First-principles data

Within DFT (PBEsol), Y$_4$Ga$_2$Al (No. 166) (on the lattice of Ca4Ga2Al) (remark: doubtful) is found to have an ab-plane electron-phonon resistivity at 300 K of 232.5 uOhm cm, a phonon-limited resistivity along the c axis at 300 K of 163.7 uOhm cm, an electron-phonon coupling constant λ of 0.599 and an electronic mean free path ℓ at 300 K of 1.634 nm.
Within DFT (PBEsol), YNiAs (No. 187) is found to have an ab-plane electron-phonon resistivity at 300 K of 26.08 uOhm cm, a phonon-limited resistivity along the c axis at 300 K of 25.22 uOhm cm, an electron-phonon coupling constant λ of 0.325 and an electronic mean free path ℓ at 300 K of 7.135 nm.
Within DFT (PBEsol), Hf$_2$CSn (No. 160) is found to have an ab-plane electron-phonon resistivity at 300 K of 10.92 uOhm cm, a phonon-limited resistivity along the c axis at 300 K of 31.99 uOhm cm, an electron-phonon coupling constant λ of 0.352 and an electronic mean free path ℓ at 300 K of 11.21 nm.
Within r2SCAN meta-GGA, body-centered cubic Ta (+2% uniaxial strain along [001], other dimensions held) is found to have an ab-plane electron-phonon resistivity at 300 K of 15.44 uOhm cm, a phonon-limited resistivity along the c axis at 300 K of 16.05 uOhm cm, an electron-phonon coupling constant λ of 1.056 and an electronic mean free path ℓ at 300 K of 3.155 nm. Experiment gives unstrained Ta (Im-3m) a resistivity of 13.1 μΩ cm (polycrystal, 293 K, handbook value), a resistivity of 12.5 μΩ cm and an electron–phonon coupling constant of 0.69 (empirical, from tunnelling or Tc measurements).
In$_2$GaTe$_3$ (No. 164) (-2% biaxial strain in the (0001) plane) was studied in DFT (PBEsol), where its ab-plane electron-phonon resistivity at 300 K equals 19.78 uOhm cm, its phonon-limited resistivity along the c axis at 300 K equals 19.32 uOhm cm, its electron-phonon coupling constant λ equals 0.612 and its electronic mean free path ℓ at 300 K equals 6.705 nm.
PtCd$_5$ (No. 189) was studied in r2SCAN meta-GGA, where its ab-plane electron-phonon resistivity at 300 K equals 9.337 uOhm cm, its phonon-limited resistivity along the c axis at 300 K equals 7.887 uOhm cm, its electron-phonon coupling constant λ equals 0.391 and its electronic mean free path ℓ at 300 K equals 12.92 nm.
VS (P-6m2) was studied in r2SCAN meta-GGA, where its ab-plane electron-phonon resistivity at 300 K equals 20.58 uOhm cm, its phonon-limited resistivity along the c axis at 300 K equals 11.32 uOhm cm, its electron-phonon coupling constant λ equals 0.295 and its electronic mean free path ℓ at 300 K equals 5.978 nm.
Ti$_6$CN$_5$ (No. 164) was studied in r2SCAN meta-GGA, where its ab-plane electron-phonon resistivity at 300 K equals 19.05 uOhm cm, its phonon-limited resistivity along the c axis at 300 K equals 23.91 uOhm cm, its electron-phonon coupling constant λ equals 0.661 and its electronic mean free path ℓ at 300 K equals 4.264 nm.
Within r2SCAN meta-GGA, Sr$_2$Pd$_3$Ge (No. 166) is found to have an ab-plane electron-phonon resistivity at 300 K of 30.59 uOhm cm, a phonon-limited resistivity along the c axis at 300 K of 16.91 uOhm cm, an electron-phonon coupling constant λ of 0.351 and an electronic mean free path ℓ at 300 K of 8.137 nm.
Zr$_2$SnN (No. 160) was studied in r2SCAN meta-GGA, where its ab-plane electron-phonon resistivity at 300 K equals 14.52 uOhm cm, its phonon-limited resistivity along the c axis at 300 K equals 51.33 uOhm cm, its electron-phonon coupling constant λ equals 0.453 and its electronic mean free path ℓ at 300 K equals 7.196 nm.
LuTiSi (No. 129) (on the lattice of LuTiGe) was studied in r2SCAN meta-GGA, where its ab-plane electron-phonon resistivity at 300 K equals 37.19 uOhm cm, its phonon-limited resistivity along the c axis at 300 K equals 76.99 uOhm cm, its electron-phonon coupling constant λ equals 0.273 and its electronic mean free path ℓ at 300 K equals 4.879 nm.
Within r2SCAN meta-GGA, Hf4AsGaN2 (P-6m2) (on the lattice of Hf4AuGaN2) is found to have an ab-plane electron-phonon resistivity at 300 K of 41.23 uOhm cm, a phonon-limited resistivity along the c axis at 300 K of 75.48 uOhm cm, an electron-phonon coupling constant λ of 0.582 and an electronic mean free path ℓ at 300 K of 4.279 nm.